Simulation summary

Crystal, Space group, Case, experimental value, Functional, Result
TlFeO3, P63/mmc, -, -, r2SCAN+rVV10, shear modulus 57 GPa; Young's modulus 153 GPa
Hf2V5Ni3, Cmcm, -, -, DFT (r2SCAN), formation energy -0.16 eV per atom
ScTiOsO6, P42nm, -, -, r2SCAN+U, largest atomic moment 1.31 μB; magnetisation 0.00 T; lead of parallel spins over the best other order -43 meV per magnetic atom
B28C3, P1, -, -, DFT (r2SCAN), shear modulus 208 GPa; Young's modulus 483 GPa
Ni2Rh2O5, P1, -, -, r2SCAN+U, density 7.42 g/cm³; energy above competing phases 41 meV/atom
SrY2S4, C2/m, -, -, DFT (r2SCAN), volume 27.6 Å³ per atom
Y3GaO6, P-1, -, "Y3GaO6 (Cmc21): band gap = 5.49 eV (powder, UV-visible absorption)", r2SCAN+U, calculated band gap 3.68 eV
titanium monoaluminide (TiAl), Pmma, -, "TiAl (L1_0, P4/mmm): cohesive energy = 4.51 eV per atom; TiAl (γ, P4/mmm): density = 3.7 g/cm³", DFT (r2SCAN), density 3.84 g/cm³; cohesive energy 4.56 eV/atom; states at Fermi level 0.474 per eV per atom
CuSi3, Pmma, -, -, DFT (r2SCAN), density 3.49 g/cm³; energy above competing phases 44 meV/atom; cohesive energy 4.46 eV/atom; states at Fermi level 0.10 per eV per atom
GaNbSbO5, C2/c, -, -, r2SCAN+rVV10, density 6.04 g/cm³; energy above competing phases 60 meV/atom; cohesive energy 5.57 eV/atom
Fe16Al6GeO32, P1, -, -, hybrid DFT (HSE06), calculated band gap 1.10 eV
TeS2, C2, (40-1) surface, -, r2SCAN+rVV10, surface energy 0.22 J/m²